formula	symmetry	case	theory	remark	result	measured
La2V3Ge4Si	Ibam	-	PBE	-	maximum site-projected spin moment 1.060 μ_B	-
Ta2Mo2Se5Te3	P3m1	-	LDA	-	maximum site-projected spin moment 0.001 μ_B	-
ZnMnO$_{2}$	Pmc2$_{1}$	-3% equibiaxial strain in (001), other strain components zero	optB88-vdW	-	maximum site-projected spin moment 4.479 μ_B; energy relative to the unstrained structure 21.52 meV atom⁻¹; average in-plane normal stress (+ tensile, − compressive) -9.517 GPa	-
orthorhombic PVO$_{4}$	Cmcm	ferromagnetic (001) sheets with alternating magnetization	LAK	-	maximum site-projected spin moment 1.845 μ_B	PVO4 (Cmcm): ordered moment = 0.8 μB (for V, at 2 K, by neutron diffraction, on a powder)
VGdB$_{4}$	Pbam	-	PBE+U	-	maximum site-projected spin moment 6.870 μ_B	-
CeO (cerium monoxide)	R3m	external pressure of 3 GPa	PBE+D3(BJ)	not the ground state	maximum site-projected spin moment 0.676 μ_B	-
NiMgKO$_{6}$I	P312	(0001)-plane biaxial strain: +2.4%	mBJ	-	maximum site-projected spin moment 1.821 μ_B	-
GdInN2	R-3m	-	WC	-	maximum site-projected spin moment 6.900 μ_B	-
LiFeP$_{2}$O$_{7}$ (lithium iron(III) diphosphate)	P2$_{1}$	uniaxially strained by -3% along [001], zero transverse strain	PBE	not the ground state	maximum site-projected spin moment 4.082 μ_B; energy relative to the unstrained structure 5.353 meV atom⁻¹; axial stress under uniaxial loading (tensile positive) -4.154 GPa	unstrained LiFeP2O7 (P21): ordered moment = 4.6 μB (for Fe, at 1.5 K)
hexagonal perovskite rubidium nickel trichloride	-	(0001)-plane biaxial strain: -2.25%	PW91	-	maximum site-projected spin moment 1.480 μ_B	unstrained RbNiCl3 (hexagonal, P63/mmc): ordered moment = 1.5 μB (for Ni, 4.2 K)
FeCr$_{2}$InO$_{4}$Cl$_{4}$	-	ultrathin sheet	PBEsol	not the ground state	maximum site-projected spin moment 3.830 μ_B	-
MnCr$_{2}$Na$_{2}$O$_{7}$	P-42$_{1}$m	-	r2SCAN	-	maximum site-projected spin moment 4.320 μ_B	-
HgMnPb$_{2}$O$_{4}$	P4/mmm	-	LAK	-	maximum site-projected spin moment 2.806 μ_B	-
Mn$_{2}$RbF$_{7}$	Cmmm	-	PBE+U	-	maximum site-projected spin moment 3.850 μ_B	-
spherocobaltite (cobaltous carbonate)	-	uniaxial strain ∥ [0001]: +3%	PBE+U	-	maximum site-projected spin moment 2.769 μ_B	-
CrAgF$_{5}$	P2$_{1}$/c	-	r2SCAN	-	maximum site-projected spin moment 2.710 μ_B	-
CrLiRbO$_{3}$	Cmcm	-	r2SCAN	-	maximum site-projected spin moment 2.030 μ_B	-
α-HFeO$_{2}$	-	(010)-plane biaxial strain: +3%	PBE	-	maximum site-projected spin moment 3.683 μ_B; energy relative to the unstrained structure 7.364 meV atom⁻¹; average in-plane normal stress (+ tensile, − compressive) 4.393 GPa	unstrained HFeO2 (goethite, Pnma): ordered moment = 3.8 μB (for Fe)
V$_{3}$O$_{2}$F$_{4}$	Pmn2$_{1}$	-	RPBE	-	maximum site-projected spin moment 2.241 μ_B	-
ordered MnSe$_{0.75}$Te$_{0.25}$	Pmm2	uniaxial strain ∥ [100]: -2.4%	LDA	-	maximum site-projected spin moment 3.863 μ_B	-
MnS (manganous sulfide)	I-4m2	-	LDA	-	maximum site-projected spin moment 3.558 μ_B	MnS (α, Fm-3m): ordered moment = 5 μB (for Mn, low temperature, neutron diffraction)
PbCuGd	P6$_{3}$/mmc	-	LDA (VWN)	-	maximum site-projected spin moment 6.929 μ_B	-
Mn$_{3}$NiRbO$_{8}$	C2/m	-	PBE+U	-	maximum site-projected spin moment 3.220 μ_B	-
MnAg$_{6}$O$_{4}$	P6$_{3}$mc	-	HSE06	-	maximum site-projected spin moment 1.859 μ_B	-